Calculated properties

At the r2SCAN level, CdZn2O3 [Cmc2_1] shows a density of 6.15 g/cm^3, a formation energy with respect to competing phases of 25 meV per atom and a cohesive energy per atom of 3.57 eV/atom.

At the r2SCAN level, a Bi7CoAl8(BO3)16(11-1) slab [C2] (remark: may be polar) shows a γ_surf of 0.95 J/m^2.

According to r²SCAN+rVV10, a CdZn4Te5(11-21) slab [P3m1] has a γ_surf of 0.41 J/m^2.

When HfMo2 (Fd-3m) is measured, the formation enthalpy is -19.2 kJ/mol (powder, high-temperature direct synthesis calorimetry). At the r2SCAN level, cubic Laves phase HfMo2 shows a formation energy per atom of -0.17 eV/atom.